1. MnThF6 (Pmn21): r2SCAN+U average volume per atom 13 Å^3/atom
2. Rb2CrH4 (P4/mmm): r²SCAN average volume per atom 22 Å^3/atom
3. Ba2Lu2O4Te (P21/c): GGA-PBE average volume per atom 22 Å^3/atom
4. Cs4Mn5Fe3As8 (C222): r²SCAN average volume per atom 26 Å^3/atom
5. Mg5Ag (R32): r²SCAN average volume per atom 21 Å^3/atom
6. FeNbTe2 (P21/c): r2SCAN+rVV10 average volume per atom 24 Å^3/atom; vs experiment: volume 22.91 Å³/atom (293 K, diffraction)
7. KBPO4F (Cc): r²SCAN average volume per atom 13 Å^3/atom
8. Cu2Ni2MnF10 (P21/c): r2SCAN+U average volume per atom 12 Å^3/atom
9. AgHgBr3 (Cc): r2SCAN+rVV10 average volume per atom 30 Å^3/atom
10. NpSI (Pmmn): r2SCAN+rVV10 average volume per atom 36 Å^3/atom
11. MoS2Br3 (P-1): r2SCAN+U+rVV10 average volume per atom 26 Å^3/atom
12. NaNiF6 (R-3): r2SCAN+U average volume per atom 12 Å^3/atom
13. Cm2O2(CN2) (P-3m1): r²SCAN average volume per atom 15 Å^3/atom
14. Mn3Cr2S6 (C2/m): r2SCAN+rVV10 average volume per atom 17 Å^3/atom
15. Sr4Bi2O (I4/mmm): r²SCAN average volume per atom 32 Å^3/atom
16. LiLaPtSn (F-43m): GGA-PBE average volume per atom 21 Å^3/atom
17. Fe2SbF3 (C2): r2SCAN+U average volume per atom 17 Å^3/atom
18. Sr(OCN)2 (Fdd2): r2SCAN+rVV10 average volume per atom 14 Å^3/atom
19. AlAcSnBr8 (I-4): optB86b-vdW average volume per atom 33 Å^3/atom
20. Be4UN4 (I4/m): r²SCAN average volume per atom 8 Å^3/atom
21. EuIr3P (I4/mmm): r²SCAN average volume per atom 17 Å^3/atom
22. FeNb2O6 (P1): r2SCAN+U average volume per atom 11 Å^3/atom; vs experiment: FeNb2O6 (Pbcn): volume 11.43 Å³/atom (diffraction)
23. KBa2IO6 (P21/c): GGA-PBE average volume per atom 17 Å^3/atom
24. HgVCl3 (Cmcm): r2SCAN+U+rVV10 average volume per atom 26 Å^3/atom